First-principles data

## mercury telluride (HgTe) in #194
PBEsol results
cell volume per atom: 27.6 Å³ per atom
measured: HgTe (F-43m): volume = 33.70 Å³/atom (diffraction)

## alpha-PbO in P4/nmm, +3% biaxial strain in the (110) plane
r2SCAN+rVV10 results
cell volume per atom: 20.9 Å³ per atom
measured: unstrained PbO (P4/nmm): volume = 19.88 Å³/atom (300 K, diffraction)

## MgRhZn in #189
BLYP results
cell volume per atom: 17.1 Å³ per atom

## strontium zinc oxide (SrZnO2) in #63
SevenNet-l3i5+D3(BJ) (machine-learned potential) results
cell volume per atom: 14.0 Å³ per atom
measured: SrZnO2 (Pnma): volume = 13.90 Å³/atom (diffraction)

## ordered Hf0.5Ti0.5Nb4 in #65
PET-MAD-S 1.6 (machine-learned potential) results
cell volume per atom: 18.5 Å³ per atom

## In5N2P2Sb in #160
HSEsol results
cell volume per atom: 22.2 Å³ per atom

## Sb2S2Te in #166
r2SCAN+D4 results
cell volume per atom: 27.0 Å³ per atom

## MgAg2SiTe4 in I-42m
HSE06 results
cell volume per atom: 31.4 Å³ per atom

## MgAg2Al2 in #12, (001)-plane biaxial strain: +2.4%
HSE06 results
cell volume per atom: 18.1 Å³ per atom

## CuSnBi in #186
optB88-vdW results
cell volume per atom: 25.8 Å³ per atom

## CsCl-type PdCu
PBEsol results
cell volume per atom: 13.0 Å³ per atom
measured: volume = 13.34 Å³/atom (diffraction)

## Mg5InSi in #123
r2SCAN+D3(BJ) results
cell volume per atom: 21.5 Å³ per atom